C15 NaPt2 (space group Fd-3m) | MS-PBEl | volume per atom 17.4 Å^3/atom; vs observed: volume 17.45 Å³/atom (diffraction)
In3Ga2As4P (space group Cm) | DFT-PBEsol | volume per atom 25.3 Å^3/atom
trigonal Ga4Al2PSb5 (space group P3m1) | SCAN | volume per atom 27.5 Å^3/atom
YLaAl2Si2 (space group P-3m1) | TM | volume per atom 20.9 Å^3/atom
monoclinic Y3ScAl4Ge4 (space group Cm) | DFT-PBEsol | volume per atom 19.3 Å^3/atom
KTaO3 (space group Cmmm) | DFT-r2SCAN | volume per atom 13.4 Å^3/atom; vs observed: KTaO3 (Pm-3m): volume 12.69 Å³/atom (298 K, diffraction)
rhombohedral Zr6AlC (space group R-3) | DFT (LDA) | volume per atom 19.2 Å^3/atom
tetragonal Ti2AgCu (space group P4mm) | DFT-HSE06 | volume per atom 15.6 Å^3/atom
rhombohedral Pt6SnPb5 (space group R32) | PET-MAD-S 1.6 (machine-learned potential) | volume per atom 22.2 Å^3/atom
rhombohedral InGa3P3Sb (space group R3m) | PET-OMAD-S (machine-learned potential) | volume per atom 23.4 Å^3/atom
Sr3CaO4 (space group Pm-3m) | DFT-PBEsol | volume per atom 16.1 Å^3/atom
ZnSiO3 (space group R32) | rigid-ion Morse (force field) | volume per atom 9.0 Å^3/atom; vs observed: ZnSiO3 (C2/c): volume 11.05 Å³/atom (diffraction)
Ba3GeS3O2 (space group Cmm2) | MACE-MPA-0 (machine-learned potential) | volume per atom 26.8 Å^3/atom
hexagonal CsSrCO3F (space group P-6m2), under biaxial strain of -0.75% in the (11-20) plane | DFT-r2SCAN | volume per atom 17.4 Å^3/atom
rhombohedral SrCO3 (strontium carbonate) (space group R3m), under biaxial strain of -1.5% in the (11-20) plane | MS0 | volume per atom 12.8 Å^3/atom; vs observed: unstrained SrCO3 (Pnma): volume 12.95 Å³/atom (diffraction)
tetragonal Ti2MoCN2 (space group I4/mmm) | DFT (LDA) | volume per atom 9.4 Å^3/atom
rhombohedral HfZrSnS6 (space group R3), under 0.5 GPa pressure | DFT (LDA) | volume per atom 21.0 Å^3/atom
tetragonal Y2LuAlO (space group P4/mmm), under 10 GPa pressure | vdW-DF2 | volume per atom 19.7 Å^3/atom
tetragonal AlSc3Ru2 (space group P4/mmm) | vdW-DF2 | volume per atom 18.4 Å^3/atom
trigonal PbCdSnS3 (space group P3m1) | DFT-r2SCAN | volume per atom 23.8 Å^3/atom
rhombohedral Pb2Zn3STe4 (space group R3m) | PET-OMAD-S+D3(BJ) (machine-learned potential) | volume per atom 30.4 Å^3/atom
tetragonal Mg2Ga (space group P4/nmm) | LAK | volume per atom 20.8 Å^3/atom; vs observed: Mg2Ga (P-62c): volume 20.15 Å³/atom (diffraction)
monoclinic TlI (thallium iodide) (space group P21/m) | optPBE-vdW | volume per atom 41.9 Å^3/atom; vs observed: TlI (Pm-3m): volume 36.99 Å³/atom (diffraction)
hexagonal ScRbO2 (space group P63/mmc) | MS0 | volume per atom 16.8 Å^3/atom; vs observed: volume 14.63 Å³/atom (diffraction)